DFT results

1. MgZn₃O₄ (space group Cm, No. 8): HSE06@PBE calculated band gap 3.1 eV [experiment: Mg0.25Zn0.75O (alloy, wurtzite, P63mc): band gap = 3.8 eV (film, 300 K, optical absorption)]
2. WSeTe, 2D form: GGA-PBEsol (remark: doubtful) electron affinity 3.9 eV
3. ZrSi₇C₈ (space group P3m1, No. 156): AM05 (remark: doubtful: it includes the strain energy of another functional's geometry) formation energy -0.2 eV per atom
4. Al₄P₃As (space group Cm, No. 8): r2SCAN+D3(BJ) lowest optical phonon at the zone centre (negative if imaginary) 96.54 cm⁻¹
5. InGaN₂ (space group Cm, No. 8), +1.2% biaxial strain in the (010) plane: GFN1-xTB (tight binding) volume 15 Å³ per atom
6. VCr2AlO6 (space group R3): r2SCAN+rVV10 (remark: not the ground state; doubtful: it includes the strain energy of another functional's geometry) formation energy -2.7 eV per atom
7. LiIr (space group P6̄m2, No. 187), +6.75% shear strain between [0001] and [11-20]: SevenNet-l3i5 (machine-learned potential) energy relative to the unstrained cell 3.294 meV/atom, shear stress 1.103 GPa
8. NaNiS₂ (space group C2/c, No. 15), on the lattice of NaNiSe2: GGA-PBE density of states within about 0.2 eV of the Fermi level 0.689 states/eV per atom